Simulation summary

Experiment gives Bi2WO6 (Pca21) a = 5.434, b = 16.426, c = 5.456 Å (powder XRD, on the paper's own axes). Calculations on Bi2WO6 (Pca21) with r²SCAN yield a lattice parameter a of 5.481 Å, a b of 16.582 Å and a lattice constant c of 5.497 Å.
When RhGe (Pnma) is measured, a = 5.7, b = 3.25, c = 6.48 Å (diffraction, on the paper's own axes). Calculations on MnP-type rhodium monogermanide with HSEsol yield a lattice parameter a of 5.628 Å, a b of 3.206 Å and a lattice constant c of 6.418 Å.
Experimentally, VSe2 (P-3m1) has a = 3.355, c = 6.134 Å (CdI2 type). With HSEsol, we obtain for 1T-vanadium(IV) selenide a lattice parameter a of 3.385 Å and a lattice constant c of 6.239 Å.
As measured, VCl2 (P-3m1) has a = 3.601, c = 5.835 Å (CdI2 type). With BLYP, we obtain for CdI2-type vanadous chloride (remark: it relaxed far from the starting structure) a lattice parameter a of 3.665 Å and a lattice constant c of 11.389 Å.
When LaFeO3 (Pnma) is measured, a = 5.566, b = 7.854, c = 5.555 Å (orthorhombic perovskite, 300 K, Pnma setting, powder XRD, on the paper's own axes). With revPBE, we obtain for orthorhombic LaFeO3 (Pnma) a lattice parameter a of 5.706 Å, a b of 7.943 Å and a lattice constant c of 5.588 Å.
Experimentally, LaIr2 (Fd-3m) has a = 7.686 Å (C15 Cu2Mg type). Calculations on cubic Laves phase LaIr2 with optB86b-vdW yield a lattice parameter a of 7.688 Å.
In experiments on Ba4Ge3S9Cl2 (P63), a = 9.82, c = 12.054 Å (293 K, diffraction). Calculations on Ba4Ge3S9Cl2 (P63) with r²SCAN yield a lattice parameter a of 9.925 Å and a lattice constant c of 12.201 Å.
Measurements on Be4B (P4/nmm) find a = 3.38, c = 7.06 Å (295 K). With HSE, we obtain for Be4B (P4/nmm) a lattice parameter a of 3.339 Å and a lattice constant c of 7.005 Å.
Measurements on Mg (P63/mmc) find a = 3.21, c = 5.21 Å (hcp, 298 K). With SCAN, we obtain for hcp elemental magnesium (P6_3/mmc) a lattice parameter a of 3.156 Å and a lattice constant c of 5.216 Å.
Calculations on NaH3Se2O6 (P21/c) with BEEF-vdW yield a lattice parameter a of 5.903 Å, a b of 5.318 Å, a lattice constant c of 11.716 Å and a crystallographic angle β of 117.96 °.
Calculations on CsCdInTe3 (C2/c) with HSE (remark: it relaxed far from the starting structure) yield a lattice parameter a of 13.494 Å, a b of 13.445 Å, a lattice constant c of 22.920 Å and a crystallographic angle β of 98.75 °.
As measured, BaZrO3 (Pm-3m) has a = 4.191 Å (cubic). With r2SCAN0, we obtain for cubic barium zirconium oxide (Pm-3m) a lattice parameter a of 4.184 Å.
Calculations on ferrous orthotitanate (Imma) with vdW-DF-cx yield a lattice parameter a of 5.785 Å, a b of 5.975 Å and a lattice constant c of 8.464 Å.
With HSE, we obtain for NaYbP2S6 (P-1) a lattice parameter a of 6.946 Å, a b of 7.111 Å, a lattice constant c of 9.179 Å, an angle between the b and c axes of 86.64 °, a crystallographic angle β of 88.04 ° and a γ of 88.04 °.
Measurements on Cs2CrO4 (Pnma) find a = 8.363, b = 6.226, c = 11.135 Å (diffraction, on the paper's own axes). With GGA-PBE, we obtain for Cs2CrO4 (Pnma) a lattice parameter a of 8.581 Å, a b of 6.419 Å and a lattice constant c of 11.468 Å.
Experimentally, MnS (Fm-3m) has a = 5.23 Å (α, cubic). With r2SCAN+D3, we obtain for α-manganous sulfide (remark: D3 may have made this false) a lattice parameter a of 5.130 Å.
In the lab, HgSe (F-43m) shows a = 6.082 Å (zincblende). Calculations on zinc-blende mercury(II) selenide (F-43m) with HSE06+D3 yield a lattice parameter a of 6.087 Å.
Measurements on HfPdSn (F-43m) find a = 6.299 Å (diffraction). Calculations on half-Heusler HfPdSn with r2SCAN+rVV10 yield a lattice parameter a of 6.301 Å.
Experiment gives IrS2 (Pnma) a = 19.791, b = 3.567, c = 5.624 Å (diffraction, on the paper's own axes). Calculations on IrS2 (Pnma) with PBE0 yield a lattice parameter a of 19.739 Å, a b of 3.572 Å and a lattice constant c of 5.623 Å.
Calculations on Ba2ZnV2O8 (P2_1/c) with r²SCAN yield a lattice parameter a of 7.944 Å, a b of 16.189 Å, a lattice constant c of 6.151 Å and a crystallographic angle β of 90.45 °.
Experimentally, NbS2Cl2 (C2/m) has a = 6.278, b = 11.091, c = 6.693 Å (crystal structure determination, on the paper's own axes). Calculations on NbS2Cl2 (C2/m) with revTPSS (remark: it relaxed far from the starting structure) yield a lattice parameter a of 6.309 Å, a b of 11.103 Å, a lattice constant c of 8.683 Å and a crystallographic angle β of 108.92 °.
As measured, GaNb4S8 (F-43m) has a = 10.02 Å (X-ray diffraction). With GGA-PBE, we obtain for GaNb4S8 (F-43m) a lattice parameter a of 10.072 Å.
In experiments on AlP (F-43m), a = 5.463 Å (synthesised from stoichiometric elements, X-ray diffraction). Calculations on zinc-blende aluminum monophosphide (F-43m) with rVV10 yield a lattice parameter a of 5.520 Å.
Measurements on CaNb2O6 (Pbcn) find a = 14.926, b = 5.752, c = 5.204 Å (diffraction, on the paper's own axes). Calculations on fersmite (calcium metaniobate) with r²SCAN yield a lattice parameter a of 15.001 Å, a b of 5.784 Å and a lattice constant c of 5.218 Å.
As measured, FeBr2 (P-3m1) has a = 3.74 Å (CdI2 type). With HSE, we obtain for FeBr2 (P-3m1) a lattice parameter a of 3.795 Å and a lattice constant c of 7.071 Å.
Experiment gives SrPbO3 (Pnma) a = 5.952 Å (14 K, powder XRD, on the paper's own axes). With MS2, we obtain for orthorhombic strontium metaplumbate a lattice parameter a of 6.034 Å, a b of 8.353 Å and a lattice constant c of 5.875 Å.
Experimentally, TaRh3 (Pm-3m) has a = 3.86 Å (L1_2). Calculations on L12 TaRh3 (Pm-3m) with vdW-DF3-opt2 yield a lattice parameter a of 3.867 Å.
When Cs2SnBr6 (Fm-3m) is measured, a = 10.79 Å (J1_1 (K2PtCl6 type), diffraction). With GGA-PBEsol, we obtain for cubic cesium hexabromostannate(IV) a lattice parameter a of 10.805 Å.
With r2SCANh, we obtain for calcium tantalum oxynitride (Pmc2_1) a lattice parameter a of 7.775 Å, a b of 5.552 Å and a lattice constant c of 5.657 Å.
Experimentally, TeI4 (I41/amd) has a = 16.12, c = 11.2 Å (tetragonal, X-ray diffraction). With optB86b-vdW, we obtain for epsilon-tellurium(IV) iodide a lattice parameter a of 16.842 Å and a lattice constant c of 11.721 Å.
When HfAu2 (I4/mmm) is measured, a = 3.527, c = 8.663 Å (MoSi2 type). With HSE, we obtain for HfAu2 (I4/mmm) a lattice parameter a of 3.586 Å and a lattice constant c of 8.539 Å.
As measured, HgCl (I4/mmm) has a = 4.46, c = 10.91 Å (HgCl type). With GGA-PBEsol, we obtain for mercury monochloride (I4/mmm) a lattice parameter a of 4.452 Å and a lattice constant c of 10.931 Å.